Calculated properties

stannic oxide (space group P4₂/nmc), in the unit cell of ZrO₂ | PBE | calculated Eg^dir: 1.191 eV; vs experiment: unstrained SnO2 (rutile, P42/mnm): band gap = 3.5 eV
ordered Sn₀.₅Si₀.₅O₂ (space group Cmmm) | PBEsol+U | calculated Eg^dir: 2.111 eV
ScRbK₂Cl₆ (space group Fm-3m) | PBEsol | calculated Eg^dir: 4.141 eV
In₂CdSe₂Te₂ (space group C2), -3% uniaxial deformation along [100] | mBJ | calculated Eg^dir: 1.321 eV
GaInO₃ (space group Cm), -1.2% uniaxial deformation along [010] | HSE03 | calculated Eg^dir: 2.592 eV; vs experiment: unstrained GaInO3 (β-Ga2O3 type, C2/m): band gap = 3.3 eV (approximate)
GaBAs₂ (space group R3m), (10-10) plane strained biaxially by +1% | PBE (remark: doubtful: the gap is so narrow that the bands may be crossed or inverted) | calculated Eg^dir: 0.178 eV
hexagonal diamond silicon (space group P6₃/mmc) | GW (G0W0@PBE) | calculated Eg^dir: 1.589 eV; vs experiment: Si (Fd-3m): smallest direct gap = 3.4 eV (298 K, at Γ)
SnGeO3 (space group Cm) | mBJ | calculated Eg^dir: 0.293 eV
ordered Ga₀.₇₅Al₀.₂₅N (space group Cm), (100) plane strained biaxially by +2% | HSE06@PBE | calculated Eg^dir: 3.160 eV; vs experiment: Ga0.75Al0.25N (alloy, P63mc): band gap = 3.95 eV (film, 106 nm, 300 K, spectroscopic ellipsometry)
TaPb₂ScO₆ (space group Pmm2) | PBE | calculated Eg^dir: 2.784 eV
wurtzite beryllium sulphide (space group P6₃mc) | GW (G0W0@PBEsol) | calculated Eg^dir: 6.604 eV
corderoite (Hg₃S₂Cl₂), P = 2 GPa | HSE06@PBE | calculated Eg^dir: 3.051 eV; vs experiment: Hg3S2Cl2 (I213) at ambient pressure: optical gap = 3.2 eV
sphalerite (zinc(II) sulfide) | GW (G0W0@PBEsol) | calculated Eg^dir: 3.068 eV; vs experiment: band gap = 3.54 eV (zincblende, 300 K, direct)
ordered Ga₀.₅Al₀.₅Sb (space group R3m), -3% uniaxial deformation along [11-20] | PBE0@PBE | calculated Eg^dir: 1.516 eV
coesite (SiO2) (space group C2/c) | PBEsol | calculated Eg^dir: 5.774 eV; vs experiment: SiO2 (P42/mnm): optical gap = 8.75 eV (single crystal, 290 K, optical absorption threshold)
CsRbSnF6 (space group P3m1), +2% biaxial strain in the (10-10) plane, other dimensions held | PBE0@PBE | calculated Eg^dir: 8.548 eV
ZrSiO4 (space group Cmmm) | PW91 | calculated Eg^dir: 1.473 eV
ZrSi₂N₄ (space group P2₁/m) | r2SCAN | calculated Eg^dir: 2.303 eV
ilmenite LN, (0001) plane strained biaxially by -2.25% | LDA | calculated Eg^dir: 3.930 eV; vs experiment: unstrained LiNbO3 (R3c): smallest direct gap = 4.3 eV (single crystal, 298 K, direct transition)
Ge7Si (space group Pmn21) | LDA (remark: doubtful: the gap is so narrow that the bands may be crossed or inverted) | calculated Eg^dir: 0.063 eV
Al₃PAsSb (space group P3m1), +2% uniaxial deformation along [11-20] | GW (G0W0@PBE) | calculated Eg^dir: 1.004 eV
boron phosphide (space group P6₃/mmc) | r2SCAN (remark: doubtful: the gap is so narrow that the bands may be crossed or inverted) | calculated Eg^dir: 0.215 eV; vs experiment: BP (F-43m): smallest direct gap = 4.25 eV (film, photo- and electroreflectance)
rock-salt sodium bromide, P = 2 GPa | HSE06 | calculated Eg^dir: 5.546 eV; vs experiment: NaBr (Fm-3m) at ambient pressure: optical gap = 6.7 eV (lowest absorption peak)
MgSrBaTeO₆ (space group F-43m) | HSE06@PBE | calculated Eg^dir: 4.034 eV